{"compound": "YScCd", "space_group": "I4mm", "method": "PBEsol", "remark": "without LO-TO splitting", "top zone-centre optical mode [cm⁻¹]": 165}
{"compound": "TaNbCSe2", "space_group": "P3m1", "method": "BEEF-vdW", "remark": "without LO-TO splitting", "top zone-centre optical mode [cm⁻¹]": 567}
{"compound": "As2OSe2", "space_group": "C2/m", "method": "HSE06+D3(BJ)", "remark": "without LO-TO splitting", "top zone-centre optical mode [cm⁻¹]": 665}
{"compound": "InGaSe2", "space_group": "Pmn21", "method": "PBEsol", "remark": "without LO-TO splitting", "top zone-centre optical mode [cm⁻¹]": 259}
{"compound": "InGa3NAs3", "space_group": "Amm2", "method": "PBEsol", "remark": "without LO-TO splitting", "top zone-centre optical mode [cm⁻¹]": 449}
{"compound": "delafossite PtCoO2", "method": "PBEsol", "remark": "without LO-TO splitting", "top zone-centre optical mode [cm⁻¹]": 707, "experimental value": "highest zone-centre phonon 728 cm⁻¹ (delafossite, A1g, highest of Raman-active modes only, Raman scattering)"}
{"compound": "BaLa2O2", "space_group": "I4/mmm", "method": "HSE06", "remark": "without LO-TO splitting", "top zone-centre optical mode [cm⁻¹]": 374}
{"compound": "EuMn2As2", "space_group": "P-3m1", "method": "r2SCAN", "remark": "not the ground state; doubtful; without LO-TO splitting", "top zone-centre optical mode [cm⁻¹]": 208}
{"compound": "CsGeTeS2", "space_group": "P1", "method": "optB88-vdW", "remark": "without LO-TO splitting", "top zone-centre optical mode [cm⁻¹]": 436}
{"compound": "Ti8Mo2NiPt", "space_group": "I4/mmm", "system": "+1.5% biaxial strain in the (100) plane", "method": "EAM (force field)", "remark": "without LO-TO splitting", "top zone-centre optical mode [cm⁻¹]": 290}
{"compound": "LuCoC2", "space_group": "Amm2", "system": "sheared by +2.25% between the [001] and [010] axes", "method": "PET-OMat-S (machine-learned potential)", "remark": "without LO-TO splitting", "top zone-centre optical mode [cm⁻¹]": 1329}
{"compound": "Sr2Sb2O2S3", "space_group": "C2/m", "method": "MACE-MPA-0 (machine-learned potential)", "remark": "without LO-TO splitting", "top zone-centre optical mode [cm⁻¹]": 612}
{"compound": "Mg2SeTe", "space_group": "P4/mmm", "method": "r2SCAN", "remark": "without LO-TO splitting", "top zone-centre optical mode [cm⁻¹]": 241}
{"compound": "titanite-type CaGe2O5", "space_group": "C2/c", "method": "HSE06", "remark": "without LO-TO splitting", "top zone-centre optical mode [cm⁻¹]": 887}
{"compound": "27R-SiC", "space_group": "R3m", "system": "uniaxially strained by -1.5% along [1-100]", "method": "non-SCC DFTB (tight binding)", "remark": "without LO-TO splitting", "top zone-centre optical mode [cm⁻¹]": 836, "experimental value": "unstrained SiC (3C (zinc blende), F-43m): highest zone-centre phonon 797.5 cm⁻¹ (292 K, FTIR reflectance)"}
{"compound": "AuS2Br", "space_group": "C2221", "method": "r2SCAN+D3(BJ)", "remark": "without LO-TO splitting", "top zone-centre optical mode [cm⁻¹]": 640}
{"compound": "LiSrP", "space_group": "P-6m2", "system": "biaxially strained by -2.4% in the (11-20) plane", "method": "HSE06", "remark": "without LO-TO splitting", "top zone-centre optical mode [cm⁻¹]": 459}
{"compound": "GeB2ZrS3O3", "space_group": "P1", "method": "r2SCAN", "remark": "without LO-TO splitting", "top zone-centre optical mode [cm⁻¹]": 1315}
{"compound": "Ge4S6SeTe", "space_group": "R3m", "method": "PBEsol", "remark": "without LO-TO splitting", "top zone-centre optical mode [cm⁻¹]": 319}
{"compound": "Pt2Mo-type VNi2", "space_group": "Immm", "system": "uniaxially strained by +1% along [001]", "method": "PET-OMAD-S (machine-learned potential)", "remark": "without LO-TO splitting", "top zone-centre optical mode [cm⁻¹]": 278}
{"compound": "Ba3Bi2", "space_group": "P-3m1", "method": "HSE06", "remark": "without LO-TO splitting", "top zone-centre optical mode [cm⁻¹]": 94}
{"compound": "Ba5SSe4", "space_group": "Immm", "system": "+2.4% [010] uniaxial strain, lateral dimensions fixed", "method": "PBEsol", "remark": "without LO-TO splitting", "top zone-centre optical mode [cm⁻¹]": 192}
{"compound": "In5AlAs6", "space_group": "P3m1", "method": "N12", "remark": "without LO-TO splitting", "top zone-centre optical mode [cm⁻¹]": 363}
{"compound": "P2OS2", "space_group": "Cmc21", "system": "same cell size and shape as As2OS2", "method": "MACE-MPA-0+D3(BJ) (machine-learned potential)", "remark": "without LO-TO splitting", "top zone-centre optical mode [cm⁻¹]": 1023}